HfTiV2O8 (P2) was studied in PBE+U, where its maximum atom-resolved spin moment equals 1.019 μB.
Within LAK, the neutral H_i defect in monoclinic GeSi2N4 (P21/m) (supercell size: 28 atoms) is found to have a maximum atom-resolved spin moment of 0.176 μB.
Within PBE, a (001) thin film of CrO2 (around 7 Å in thickness) is found to have a maximum atom-resolved spin moment of 2.966 μB.
Within PBE+U, rhombohedral CrFeO3 (R-3) is found to have a maximum atom-resolved spin moment of 4.197 μB.
Within WC, an ultrathin sheet of BC31 (remark: doubtful) is found to have a maximum atom-resolved spin moment of 0.048 μB.
Within PBE, an ultrathin sheet of MnP2SnS6 is found to have a maximum atom-resolved spin moment of 4.056 μB.
An ultrathin sheet of tolbachite (CuCl2) (C2/m) (3-layer slab) was studied in r2SCAN+D3(BJ), where its maximum atom-resolved spin moment equals 0.564 μB.
Within PBEsol, the Mn_Li defect (site 1 of 2) in β-Li3PO4 (Pmn21) (Mn doping level: 16.7%) (remark: doubtful: the cells may differ in a second way, such as a distortion that only some of them made, so their differences needn't come from the stated change) is found to have a maximum atom-resolved spin moment of 3.793 μB.
Within LDA, RbNiCl3 (P63/mmc) (remark: not the ground state) is found to have a maximum atom-resolved spin moment of 1.402 μB. In the lab, RbNiCl3 (P63/mmc) shows an ordered moment of 1.5 μB (hexagonal, for Ni, 4.2 K).
The Bi_Ti defect in monoclinic HfZr2TiO8 (Pm) (1 of 4 replaced) was studied in r2SCAN, where its maximum atom-resolved spin moment equals 0.195 μB.
monoclinic Ca2Mn3O8 (C2/m) was studied in AM05, where its maximum atom-resolved spin moment equals 2.745 μB. Experimentally, it has an ordered moment of 2.5 μB (for Mn, 4 K, neutron powder diffraction).
Within PBE, pyrophanite (MnTiO3) (R-3) is found to have a maximum atom-resolved spin moment of 4.306 μB. Experiment gives it an ordered moment of 4.529 μB (for Mn, 5 K, neutron powder diffraction).
orthorhombic TiVO4 (Pmn21) was studied in PBE, where its maximum atom-resolved spin moment equals 0.715 μB.
An ultrathin sheet of MnPtSe3S was studied in PBE, where its maximum atom-resolved spin moment equals 3.023 μB and its mixing enthalpy ΔH_mix with respect to MnPtS4 and MnPtSe4 in the same 2D structure equals 0.995 meV per atom.
Within LDA, the Ga_Si defect in α-cristobalite SiO2 (1 of 8 replaced) is found to have a maximum atom-resolved spin moment of 0.124 μB.
monoclinic CoCl2 (C2/m) was studied in r2SCAN, where its maximum atom-resolved spin moment equals 2.613 μB. Measurements on CoCl2 (rhombohedral, R-3m) find an ordered moment of 3.1 μB (for Co, neutron diffraction).
The Co_Pd defect in trigonal Cs4PdPtC4 (P-3m1) (1 of 4 replaced) was studied in PBE, where its maximum atom-resolved spin moment equals 1.112 μB.
cubic K2ReI6 (Fm-3m) was studied in AM05, where its maximum atom-resolved spin moment equals 2.302 μB.
NaMnAs (P4/nmm) was studied in LDA+U, where its maximum atom-resolved spin moment equals 4.251 μB. In experiments on NaMnAs (P4/nmm), the ordered moment is 4.01 μB (powder, for Mn, 14 K, neutron diffraction).
Within WC, alpha-Mn3O4 is found to have a maximum atom-resolved spin moment of 3.939 μB. Experimentally, it has an ordered moment of 3.05 μB (hausmannite, for Mn, 29 K, octahedral B site).
tetragonal EuVSe4 (I41/amd) was studied in LAK, where its maximum atom-resolved spin moment equals 6.206 μB.
Within PBE, alpha-FeSO4 is found to have a maximum atom-resolved spin moment of 3.614 μB. In experiments on FeSO4 (Cmcm), the ordered moment is 4.1 μB (orthorhombic, for Fe, 4.2 K).
The neutral Vac_O defect (site 5 of 8) in monoclinic Al2TaVO8 (Cm) (supercell size: 36 atoms) was studied in PBEsol (remark: doubtful), where its maximum atom-resolved spin moment equals 0.630 μB.
Within PBEsol, an ultrathin sheet of GeCrTe3 is found to have a maximum atom-resolved spin moment of 2.988 μB.